Computed values

Crystal & Space group & Case & Method & Remark & Calculated minimum vertical band gap [eV] & experiment \\
\hline
TaVO5 & Cmcm & fixed TaNbO5 cell & vdW-DF-cx & doubtful: the gap is so narrow that the bands may be crossed or inverted & 0.136 & - \\
ZrSiO4 & F-43m & - & HSE06+D3(BJ) & - & 6.393 & - \\
MgCdSn2O6 & R3 & under biaxial strain of +2% in the (0001) plane, other dimensions fixed & HSE06@PBE & - & 3.159 & - \\
Bi3SbS3Te3 & - & atomically thin sheet & HSE06@PBE & - & 1.573 & - \\
ordered Al0.75Ga0.25N & P3m1 & at a pressure of 3 GPa & HSE06@PBE & - & 4.587 & Al0.75Ga0.25N (alloy, P63mc): band gap = 5.2 eV (film, doped, 295 K, photoluminescence) \\
GeSb2Se2Te2 & - & atomically thin sheet & HSEsol & - & 0.749 & - \\
ordered Hg0.25Zn0.75S & P3m1 & ε_biax = +1.5% in the (0001) plane & mBJ & - & 2.022 & - \\
pyrophanite (manganese titanate) & R-3 & - & PBEsol & - & 1.234 & - \\
hexagonal boron nitride & - & - & LDA & - & 3.403 & BN (hexagonal (h-BN), P63/mmc): smallest direct gap = 6.4 eV (film, 300 K, photocurrent spectroscopy) \\
Sc3GaAl2N6 & Amm2 & - & HSE06 & - & 2.834 & - \\
silica & Pna21 & - & PW91 & - & 6.018 & SiO2 (P42/mnm): optical gap = 8.75 eV (single crystal, 290 K, optical absorption threshold) \\
NaLiAg2In4S8 & C2 & - & HSE06@PBE & - & 2.202 & - \\
ordered Mg0.25Zn0.75O & Pm & at a pressure of 8 GPa & GW (G0W0 from PBE) & - & 2.674 & Mg0.25Zn0.75O (alloy, P63mc): band gap = 3.83 eV (film, optical absorption) \\
CdZn2O3 & Cm & under uniaxial strain of -1% in the [010] direction & PBEsol & doubtful: the gap is so narrow that the bands may be crossed or inverted & 0.118 & - \\
HfZrGe2O8 & C222 & - & PBE & - & 2.817 & - \\
K2Hf2O5 & Pnna & ε_biax = -0.75% in the (001) plane & PBEsol & - & 4.474 & - \\
ordered LiCl0.2Br0.8 & I4/mmm & - & r2SCAN & - & 5.943 & - \\
Cs2CuScCl6 & P-3m1 & - & PBE & - & 1.786 & - \\
Ga4TeSe2S & P3m1 & - & PBE+D3(BJ) & - & 0.368 & - \\
PbMgSe2 & P3m1 & - & PBE & - & 1.720 & - \\
Ca2TiZrO6 & P4/mmm & at a pressure of 4 GPa & mBJ & - & 3.566 & - \\
barium titanate & C2221 & under uniaxial strain of +1.5% in the [001] direction & r2SCAN & - & 2.655 & unstrained BaTiO3 (tetragonal, P4mm): smallest direct gap = 3.13 eV (single crystal, 298 K, from k^2 extrapolation, optical absorption edge) \\
zinc-blende aluminum phosphide & F-43m & ε_biax = -1.6% in the (111) plane & PBE & - & 3.163 & unstrained AlP (F-43m): smallest direct gap = 3.62 eV (experimental value from Madelung's handbook) \\
tantalum pentoxide & Cmmm & - & PBE & - & 2.831 & Ta2O5 (Amm2): band gap = 4.0 eV (powder, diffuse reflectance) \\
InBP2 & P-4m2 & ε_biax = +1% in the (001) plane & LAK & - & 1.015 & - \\
defect chalcopyrite cadmium indium telluride & - & fixed CdGa2Te4 cell & PBEsol0 & - & 2.078 & unstrained CdIn2Te4 (I-4): smallest direct gap = 1.25 eV \\
Ba3SrO2I4 & Cm & -3.6% uniaxial deformation along [010], cell otherwise fixed & HSE06@PBE & - & 4.473 & - \\
ordered Ge0.625Si0.375 & P3m1 & under uniaxial strain of -0.8% in the [1-100] direction & GFN1-xTB (tight binding) & - & 0.206 & - \\
BAl3As4 & Amm2 & ε_biax = -1.5% in the (100) plane & HSE06@PBE & - & 1.152 & - \\
ordered Si1.5Ge1.5N4 & Pm & [100]–[010] shear strain: +1.5% & revPBE & - & 3.247 & - \\
InGaN2 & P-4m2 & -3% biaxial strain in the (001) plane, other dimensions held & GW (G0W0 from PBE) & - & 0.966 & In0.5Ga0.5N (alloy, wurtzite, P63mc): band gap = 1.75 eV (film, 295 K, optical absorption) \\
CdMg2ZnS3Se & Cm & ε_biax = +2.4% in the (001) plane & GW (G0W0 from PBE) & - & 3.061 & - \\